Computed values

According to DFT-r2SCAN, SrNiSn₃ in No. 107 has an elongation of the equilibrium shape of 1.17, a flatness of the equilibrium shape of 1, a share of the equilibrium shape on its main form of face of 47 %, a mean surface energy of the equilibrium shape of 0.67 J/m², a formation energy of a 5 nm particle of -0.308 eV per atom and a sphericity of the equilibrium shape of 0.94.
At the DFT-r2SCAN level, a (022̄1) slab of Ta₂Mo₅ in No. 166 shows a surface energy of 3.39 J/m².
According to r²SCAN+rVV10, Nb₃W in No. 225 has a bulk modulus of 212 GPa.
At the DFT-r2SCAN level, a V_{N}⁰ center in ScTaN₂ in No. 123 (in the nitrogen-rich limit) shows a defect formation energy of 2.36 eV.
According to G0W0@r²SCAN, with spin-orbit coupling where it matters, averaged at 300 K, over all directions, lutetium oxide iodide in No. 129 (start: r²SCAN, carriers: holes) has a mean hole mass by G0W0 of 0.78 mₑ.
According to r²SCAN+rVV10, perovskite potassium trifluoromagnesate in No. 221 has an energy of formation of -3.62 eV per atom.
According to r²SCANh, Zn₂Ti₃O₈ in No. 186 has a volume of 10.8 Å³ per atom.
At the r²SCAN+rVV10 level, a (1 1 1) slab of La₂Pd₂O₇ in No. 227 (remark: may be polar) shows a surface energy of 1.38 J/m².
At the DFT-r2SCAN level, the (001) surface of RbAg3Sb2 in C2/m (remark: perhaps lowered by a distortion) shows a surface energy of 0.36 J/m².
According to r²SCAN+U, CaNi2Fe(PO4)3 in Imma has a largest atomic moment of 4.01 μB, a magnetisation of 0.00 T and a lead of parallel spins over the best other order of -29 meV per magnetic atom.
At the DFT-r2SCAN level, the (35-81) surface of W6Mo in R-3 shows a surface energy of 3.63 J/m².
According to DFT-r2SCAN, FeSi₃₁B₁₆P₁₆ in No. 5 has a net moment of 0.00 μB per atom.
At the DFT-r2SCAN level, the (100) surface of Yb3AlO in Pm-3m (remark: on the YbAl side of (100), next to Al and Yb) shows an energy of NH3's fragments side by side in r2SCAN of -1.56 eV.
According to r²SCAN+rVV10, UCuSb₂ in No. 11 has an energy of formation of -0.44 eV per atom.
According to DFT-r2SCAN, ordered Sc₀.₂₅Ga₀.₇₅N in No. 8 has a density of 5.31 g/cm³, an energy above competing phases of 135 meV/atom and a cohesive energy of 4.86 eV/atom.
According to DFT-r2SCAN, the (011) surface of Ce3Bi2S in Immm has a work function of 3.05 eV.
According to DD-r²SCANH with spin-orbit coupling, TaNbO₅ in No. 62 has an excess of the least direct gap over the band gap by DD-r2SCANH of 0.00 eV.
At the HSE06+MBD-FI (on r²SCAN+rVV10's structures) level, leiteite (zinc metaarsenite) (scheme: MBD-FI, parts: layers) shows an exfoliation energy in HSE06+MBD-FI of 14.5 meV/Å².
According to DFT-r2SCAN, a (0 4 1) slab of Sr₇In₃N₂ in No. 65 has a work function of 2.45 eV.
According to DFT-r2SCAN, the (010) surface of Ti5VC3 in C2/m has a surface energy of 2.70 J/m².
At the r²SCAN+U+rVV10 level, a (1 0 1) slab of CuMgP₂O₇ in No. 2 shows a surface energy of 1.00 J/m².
According to DFT-r2SCAN, the (13-1) surface of Cu2GeTe3 in Cc has a surface energy of 0.34 J/m².
According to HSEsol, hexagonal YGaO3 in P63cm has an energy of formation of -2.95 eV per atom.
According to r²SCAN+rVV10, huebnerite manganese tungsten oxide has a largest atomic moment of 4.05 μB, a magnetisation of 0.00 T and a lead of parallel spins over the best other order of -25 meV per magnetic atom. Measurements on it find an ordered moment of 4.6 μB (for Mn, at a low temperature, by neutron powder diffraction, on a polycrystal).
At the r²SCAN+rVV10 level, LaSn₅ in No. 51 shows a density of 7.12 g/cm³, an energy above competing phases of 58 meV/atom, a cohesive energy of 3.94 eV/atom and a states at Fermi level of 0.41 per eV per atom.
At the DFT-r2SCAN level, a (1 1 1) slab of Y₃Si₆N₁₁ in No. 100 shows a surface energy of 1.93 J/m².
According to DFT-r2SCAN, a (0 0 1) slab of TiTaN in No. 129 (remark: on (001), O next to Ti, H to N and Ti) has a barrier to splitting adsorbed H2O in r2SCAN of 0.46 eV and a transition-state energy for splitting H2O in r2SCAN of -0.073 eV.
At the DFT-r2SCAN level, the (101) surface of LaSnO in P4/nmm shows a surface energy of 0.67 J/m².
At the DFT-HSE06 level, Li6Be3(BO3)4 in P-1 shows a theoretical band gap of 7.47 eV.
At the DFT-r2SCAN level, Hf₂Nb₂C₃ in No. 166 shows a density of 10.41 g/cm³, an energy above competing phases of 9 meV/atom, a cohesive energy of 7.78 eV/atom and a states at Fermi level of 0.24 per eV per atom.
At the DFT-r2SCAN level, Ca6ZrO8 in Fm-3m shows a net moment of 0.00 μB per atom.
At the HSE06+D3 level, In₄Sb₂S₉ in No. 11 shows a theoretical band gap of 2.20 eV.